DFT results

crystal, symmetry, observed, functional, volume per atom [Å³ per atom]
indium monotelluride (InTe), Fm-3m, volume 29.22 Å³/atom (diffraction), GGA-PBEsol, 29.2